formula, space group, case, measured, theory, volume [Å³ per atom]
copper antimony diselenide, R3m, -, -, PET-OMat-S (machine-learned potential), 26.6
zinc blende indium arsenide, F-43m, +1% uniaxial strain along [111], unstrained InAs (F-43m): volume 27.79 Å³/atom (diffraction), PBE, 30.0
ScMn5Sn2C2, I4/mmm, +1.5% biaxial strain in the (110) plane, -, MACE-MPA-0 (machine-learned potential), 13.6
2H-silicon carbide, P63mc, started as wurtzite, volume 10.34 Å³/atom (diffraction), PBE, 10.7
SnGe7, P3m1, +3% biaxial strain in the (0001) plane, -, PBEsol, 25.4
TaW2N3, R32, +3% biaxial strain in the (0001) plane, -, PBE, 11.0
Ga3P2As, P3m1, -, -, LDA, 20.4
RbAgO, I4/mmm, started as I-4m2, volume 23.74 Å³/atom (diffraction), PET-MAD-S 1.6 (machine-learned potential), 24.3
InFe3O6, R3, +3% biaxial strain in the (0001) plane, -, PBEsol, 10.8
SrCaTi2O6, Imm2, -, -, SevenNet-0 (machine-learned potential), 11.9
vanadium diselenide, P-3m1, at 3 GPa, -, r²SCAN+D3(BJ), 18.5
Nb4CoS8, P63/mmc, -, -, MACE-MPA-0 (machine-learned potential), 17.7
Cs2HgF4, I4/mmm, -1.5% biaxial strain in the (001) plane, -, PBE+D3(BJ), 22.0
germanium selenide, P63/mmc, -, GeSe (Pnma): volume 22.57 Å³/atom (diffraction), LDA, 21.3
C5Si9, R3m, -, -, PET-OMAD-S (machine-learned potential), 12.3
CrFeCo6Si8, R3, -, -, PBEsol, 10.8
BiSbSeTe2, Cm, -, -, PBE+D3(BJ), 31.1
Bi2Sb4SeTe8, Cm, +3% biaxial strain in the (100) plane, -, PBE+D3(BJ), 32.5
Ti3NiSi4, Pm, +1% uniaxial strain along [010], -, r2SCAN, 14.1
SnSSe, P3m1, -2.4% biaxial strain in the (0001) plane, -, CHGNet 0.3.0+D3(BJ) (machine-learned potential), 23.1
PbCd2Se3, Imm2, -, -, PBEsol, 31.2
WMoSTe3, P3m1, -, -, rVV10, 24.3
PtNiSi2, Pmn21, -, -, PBE, 13.9
Ba2ZrTiO6, Pmm2, -0.75% uniaxial strain along [001], -, PET-MAD-S 1.6 (machine-learned potential), 13.9
GaAl6Sb7, I-4m2, +1% biaxial strain in the (001) plane, -, PET-OMat-S (machine-learned potential), 30.5
Ti2CN, R-3m, -, -, GFN1-xTB (tight binding), 9.5
CuP2SbSe6, P-31c, -, -, PET-OMat-S+D3(BJ) (machine-learned potential), 23.4
In2Te3, Cc, -, In2Te3 (F-43m): volume 35.18 Å³/atom (diffraction), LDA, 33.6
Mg3CdN2I2, Cmm2, -, -, PET-OMat-S (machine-learned potential), 23.0
TiGeO4, Pmmm, -1% uniaxial strain along [100], -, rigid-ion Morse (force field), 9.9
stishovite (silica), -, -, volume 7.76 Å³/atom (diffraction), non-SCC DFTB (tight binding), 7.5
carbon, Fd-3m, -1% biaxial strain in the (001) plane, unstrained C (Fd-3m): volume 5.67 Å³/atom (diffraction), LCBOP (force field), 5.6